Calculations on tetragonal PbTiO3 [P4mm] with DFT-PBEsol yield a directional harmonic mean hole mass ⟨1/m$_h$*⟩⁻¹ of 0.470 m0.
With PET-OMAD-S (machine-learned potential), we obtain for Cd5MgS5Se [P3m1] a formation energy from the elements of -0.75 eV atom⁻¹.
Calculations on Ni$_2$Pt$_3$Fe [Pmmm, No. 47] (+1.5% biaxial strain in the (001) plane) with PET-OMat-S (machine-learned potential) yield a strain energy of 6.751 meV per atom and an average in-plane stress (tensile positive) of 5.255 GPa.
Experimentally, InN (F-43m) has a highest zone-centre phonon of 457 cm⁻¹ (film, Raman scattering). With DFT (LDA), we obtain for zinc-blende InN (+2% uniaxial strain along [111], other dimensions held) (remark: without LO-TO splitting) an ω$_{max}$(Γ) of 455 cm⁻¹.
Calculations on VCuCl2F [C2/m] (at 3 GPa) with optB88-vdW+U yield a highest spin magnetic moment among all atomic sites of 2.651 Bohr magnetons.
Calculations on ordered Mo$_{0.5}$W$_{0.5}$C [P3m1, No. 156] with DFT-PBEsol yield a formation energy from the elements of 0.45 eV atom⁻¹.
With DFT (LDA), we obtain for LuTaO4 [P-4m2] (at 3 GPa) a calculated minimum direct energy gap of 2.639 eV.
Experiment gives In2CdTe4 (I-4) a band gap of 1.15 eV (indirect). With HSE06@PBE, we obtain for In$_2$CdTe$_4$ [P1, No. 1] a calculated electronic band gap of 1.09 eV.
Calculations on ScBSb$_2$ [P3m1, No. 156] with DFT-PBEsol yield a DOS at the Fermi level of 0.847 states/eV per atom and a mean Fermi speed of 2.355 10⁵ m/s.
Calculations on Hf2SnSiO8 [Cmmm] with MACE-MPA-0 (machine-learned potential) yield a mean atomic volume of 11.4 Å^3/atom.
With r2SCAN+D3(BJ)-ATM, we obtain for SiGe5N8 [Pm] (+1.5% uniaxial strain along [001]) a mean atomic volume of 12.0 Å^3/atom.
With RPBE, we obtain for GaInPSb [P3m1, No. 156] (+2.4% biaxial strain in the (0001) plane) a calculated electronic band gap of 0.00 eV.
Calculations on MgAgCsSe$_2$ [P$\bar{4}$m2, No. 115] with PET-OMat-S+D3(BJ) (machine-learned potential) yield a formation energy from the elements of -0.40 eV atom⁻¹.
With DFT-PBE, we obtain for BiCdBaF [P4/nmm, No. 129] (+1% uniaxial strain along [001]) a mean atomic volume of 27.8 Å^3/atom.
Calculations on InBAsSb [R3m, No. 160] with PET-OMAD-S (machine-learned potential) yield a bulk modulus of 67 GPa.
With DFT-PBE, we obtain for zircon-type YAsO$_4$ (+1.6% uniaxial strain along [100]) a minimum optical phonon frequency ω$_{min}$ at the Γ point (imaginary modes negative) of 102.8 cm⁻¹, an average ε$_∞$ of 3.581 and a direction-averaged n(0) of 1.892.
Calculations on NbWCr2N2 [P4/nmm] with DFT-PBE yield a mean atomic volume of 11.0 Å^3/atom.
In the lab, ZrO2 (P21/c) shows a = 5.151, b = 5.212, c = 5.317 Å (high-resolution neutron powder diffraction, on the paper's own axes) and a density of 5.73 g/cm³ (baddeleyite, single crystal, approximate, natural mineral). Calculations on m-ZrO$_2$ with DFT-PBEsol yield an a-axis lattice constant of 5.128 Å, a b of 5.212 Å, a c-axis length of 5.295 Å, a density ρ of 5.866 g/cc, an average distance from each atom to its closest neighbor of 2.082 Å and an interaxial angle β in the conventional cell of 99.61 degrees.
With LDA (VWN), we obtain for NiFeB [Fmmm, No. 69] (+1.5% uniaxial strain along [001]) a magnetic moment per atom of 0.45 μB per atom.
With DFT (LDA), we obtain for CuAu-ordered Ga$_{0.5}$Al$_{0.5}$As a density ρ of 4.585 g/cc, an average distance from each atom to its closest neighbor of 2.438 Å, an a-axis lattice constant of 3.984 Å, a c-axis length of 5.626 Å and an avg. NN distance at the As site (4 neighbors) of 2.438 Å.
Calculations on WS$_3$ [P4/nmm, No. 129] with DFT-PBE yield a formation energy from the elements of -0.11 eV atom⁻¹.
With DFT-PBEsol, we obtain for ordered W$_{0.75}$Mo$_{0.25}$Si$_2$ [C2/m, No. 12] (+3% biaxial strain in the (010) plane, other dimensions held) an average distance from each atom to its closest neighbor of 2.621 Å, a shortest Si–X distance (X in the first shell) of 2.619 Å and a maximum distance from Si to its first-shell neighbors of 2.712 Å.
Experiment gives unstrained MnAlGe (P4/nmm) a volume of 15.15 Å³/atom (diffraction). Calculations on Cu2Sb-type MnAlGe [P4/nmm] (-2% uniaxial strain along [001]) with DFT-PBEsol yield a mean atomic volume of 14.2 Å^3/atom.
Calculations on delafossite InCuO$_2$ [R$\bar{3}$m, No. 166] (-3% uniaxial strain along [0001], other dimensions held) with DFT-r2SCAN yield a strain energy of 14.55 meV per atom and an axial stress under uniaxial loading (tensile positive) of -11.22 GPa.
Calculations on ScPO$_4$ [I$\bar{4}$, No. 82] with MACE-MPA-0 (machine-learned potential) yield a formation energy from the elements of -3.00 eV atom⁻¹.
Calculations on InSc$_2$N$_3$ [Immm, No. 71] (+2.4% biaxial strain in the (001) plane, other dimensions held) with RPBE yield a strain energy of 17.78 meV per atom and an average in-plane stress (tensile positive) of 9.116 GPa.
Calculations on ordered Cd$_{0.5}$Mg$_{0.5}$Te [P3m1, No. 156] with DFT-PBE yield a directional harmonic mean hole mass ⟨1/m$_h$*⟩⁻¹ of 0.305 m0.
With DFT-HSE06, we obtain for a two-dimensional crystal of ordered GeS$_{1.5}$Se$_{0.5}$ (remark: doubtful: the step to a band edge, which was taken from another method's bands, may not hold here) an IP of 6.30 eV.
Calculations on Zn$_2$MgSe$_3$ [P3m1, No. 156] with MACE-MPA-0 (machine-learned potential) yield a shear modulus (VRH average) of 22.26 GPa, a Young's modulus (Voigt–Reuss–Hill average) of 58.57 GPa, an elastic stiffness coefficient c$_{11}$ of 85.47 GPa, an elastic stiffness coefficient c$_{12}$ of 41.19 GPa, an elastic stiffness coefficient c$_{13}$ of 31.29 GPa and an elastic stiffness coefficient c$_{33}$ of 97.84 GPa.
With PBE0, we obtain for Cd$_6$SSe$_2$Te$_3$ [P3m1, No. 156] a calculated minimum direct energy gap of 1.717 eV.
With DFT (LDA), we obtain for a two-dimensional crystal of CdF$_2$ a CBM effective mass of 0.54 m0.
With DFT (LDA), we obtain for In$_3$Co [P4$_2$/mnm, No. 136] a density of states N(E) averaged over approximately E$_F$ ± 0.4 eV of 0.410 states/eV per atom.